Simulation summary

When Mn$_{2}$NiGe in P4/mmm is calculated with PBEsol+DMFT, the largest lasting moment of a d shell in the paramagnet is 3.135 μB and the largest instantaneous moment of a d shell is 3.387 μB.
When Zr2RuOsFe2Sn2 in P-42m is calculated with HISS, the volume is 15.7 Å³ per atom.
When the (111) face of Ag$_{3}$Te in Pm$\bar{3}$m (9.8 Å film) is calculated with r2SCAN+SOC, the work function is 4.50 eV.
When a sheet of plumboselite (Pb3SeO5) in Cmc21 (2 layers) is calculated with r2SCAN+rVV10, the computed smallest direct gap is 3.260 eV.
In experiments on bulk Cu2SiS3 (Cc), the band gap is 2.56 eV (powder). When the (100) face of Cu$_{2}$SiS$_{3}$ in Cmc2$_{1}$ (5.4 Å film) is calculated with HSE06 hybrid DFT, the computed smallest direct gap is 3.159 eV.
We ran SG4 on Ag$_{4}$TeSe$_{3}$S$_{2}$ in Cm and found that its formation energy is 0.04 eV per atom.
When the (10$\bar{1}$1) face of Ta$_{10}$Ge$_{7}$ in P$\bar{3}$1m (8.4 Å film) is calculated with r2SCAN+rVV10+SOC (remark: doubtful: it includes the strain energy of another functional's geometry), the surface energy is 2.15 J/m².
When the neutral antimony vacancy (V$_{\mathrm{Sb}}$) in AuSbS$_{2}$ in P$\bar{1}$ (32-atom cell) is calculated with mBEEF, the computed widest gap near the Fermi level is 1.091 eV and the computed gap between filled and empty levels is 0.227 eV.
When SrAu$_{2}$SnSe$_{3}$S in P1 is calculated with HSE06 hybrid DFT (remark: doubtful: it includes the strain energy of another functional's geometry), the energy of mixing from SrAu2SnSe4 and SrAu2SnS4 in the I222 structure is -3.090 meV/atom.
When NiCo$_{3}$Al$_{2}$ in P4/mmm is calculated with DFT (PBEsol), the volume is 11.0 Å³ per atom.
When the (110) face of TbHg in Pm$\bar{3}$m (5.2 Å film) is calculated with PET-OMat-S (machine-learned potential), the surface energy is 0.80 J/m².
When the (100) face of In$_{2}$GaP$_{2}$As in I$\bar{4}$m2 (8.2 Å film) is calculated with MVS, the electron affinity is 3.95 eV.
We ran DFT (PBEsol) on MgNi5 in Cmmm and found that its longitudinal speed of sound in a polycrystal is 6.011 km/s, its transverse speed of sound in a polycrystal is 3.258 km/s and its elastic Debye temperature is 484.1 K.
When the (11$\bar{2}$0) face of MgZr$_{3}$Rh$_{4}$ in R$\bar{3}$m (9.1 Å film) is calculated with r2SCAN meta-GGA, the density of states within about 0.2 eV of the Fermi level is 0.563 states/eV per atom.
When Sr substituting for Mg in Ca2MgRuO6 in C2/m (1 in 4) is calculated with r2SCAN meta-GGA, the density of states within about 0.4 eV of the Fermi level is 0.295 states/eV per atom, the spin polarisation near the Fermi level is 98.38 %, the net spin moment of the cell is 8 μB and the largest spin moment on one atom is 1.216 μB.
When a two-dimensional crystal of TeS$_{2}$ in C2 (2 layers) is calculated with DFT-LDA, the mean electron effective mass is 0.92 electron masses.